{"formula": "melilite Sr2CoGe2O7", "measured": "ordered moment 2.81 μB (for Co, 2.5 K, neutron powder diffraction)", "xc": "r2SCAN+U", "largest on-site spin moment (sphere-integrated) [Bohr magnetons]": 2.50, "average spin splitting within 1 eV below the valence band maximum [eV]": 0.000, "average spin splitting in the lowest 1 eV of unoccupied states [eV]": 0.001, "energy of the lowest competing magnetic order relative to the lowest altermagnetic order [meV per magnetic atom]": 0.0}
{"formula": "SrRuO3", "sg": "Cmcm", "measured": "SrRuO3 (perovskite, Pnma): ordered moment 1.4 μB (for Ru, neutron diffraction)", "xc": "r2SCAN", "largest on-site spin moment (sphere-integrated) [Bohr magnetons]": 1.02, "energy of the lowest competing magnetic order relative to the lowest altermagnetic order [meV per magnetic atom]": -58}